DFT results

Cs2SnF6 [No. 164], (11-20) face, d_slab = 9.4 Å / PBEsol / IP 8.05 eV
ordered Cd0.5Zn0.5Se [No. 156], (11-20) face, d_slab = 8.2 Å / r²SCAN / IP 6.10 eV
cubic K2SiF6 [Fm-3m], (110) surface, 11.4 Å film / HSEsol / IP 9.95 eV
orthorhombic GeS [Pnma], sheet, 1 layer / rVV10 / IP 5.12 eV [measured: GeS (orthorhombic layered, Pnma): ionisation energy 5.74 eV (XPS)]
stishovite (SiO2) [P42/mnm], (110) surface, 14.8 Å film / r²SCAN+D4 / IP 8.26 eV [measured: SiO2 (amorphous): ionisation energy 9.4 eV]
ScCoTe [F-43m], (110) surface, 8.4 Å film / PBEsol / IP 3.63 eV
2H-WS2, 2D slab, 2 layers thick / r²SCAN+rVV10 / IP 5.55 eV [measured: WS2 (R3m): ionisation energy 5.74 eV (film, 1 layer)]
Ga4AlP2As3 [I-4m2], (100) surface, 5.9 Å film / PBE / IP 5.16 eV
LiBGeO4 [No. 82], (100) face, d_slab = 4.5 Å / PBEsol / IP 7.20 eV
In2AlP3 [No. 156], (11-20) face, d_slab = 8.2 Å / HSE06 / IP 5.87 eV
ordered Hf0.5Ti0.5O2 [No. 18], (010) face, d_slab = 5.1 Å / PBEsol / IP 6.77 eV
PbSnO2 [No. 11], 2D slab, 1-layer / HSE06@PBE / IP 5.33 eV
β-Si3N4, (0001) face, d_slab = 7.3 Å / PBE+D3 / IP 5.87 eV
cristobalite-type GeO2 [No. 92], (001) face, d_slab = 5.4 Å / PBEsol / IP 8.06 eV
MgO, slab cut parallel to the (110) plane, thickness ≈ 8 Å / r²SCAN / IP 5.69 eV
Sn3SeTe2 [No. 164], (10-10) face, d_slab = 11.3 Å / HSE06 (remark: doubtful: the step to a band edge, which was taken from another method's bands, may not hold here) / IP 4.53 eV
BiInBr6, neutral Bi vacancy in a sheet, +2.4% in-plane biaxial strain, 32-atom supercell / HSE06 / IP 7.79 eV
ordered Cd0.5Zn0.5S [No. 156], (11-20) face, d_slab = 7.9 Å / PBEsol / IP 6.13 eV
w-AlN, (10-10) face, d_slab = 13.6 Å / optB86b-vdW / IP 5.78 eV [measured: AlN (P63mc): ionisation energy 9.5 eV (air-exposed epitaxial film, unchanged after sputter and anneal, synchrotron ARUPS)]
Ge2N2O [No. 36], (010) face, d_slab = 5.8 Å / PBEsol / IP 6.45 eV
rutile SnO2 [P42/mnm], (001) surface, 4.8 Å film / PBEsol / IP 6.25 eV [measured: SnO2 (P42/mnm): ionisation energy 7.9 eV]
TiSiO4 [I41md], (110) surface, 6.6 Å film / PBE / IP 7.70 eV
ordered GaTe0.5Se0.5 [No. 160], 2D slab, 2 layers thick / optB86b-vdW (remark: doubtful) / IP 4.94 eV
PbSnS2 [No. 166], (10-10) face, d_slab = 7.1 Å / HSE06@PBE / IP 5.26 eV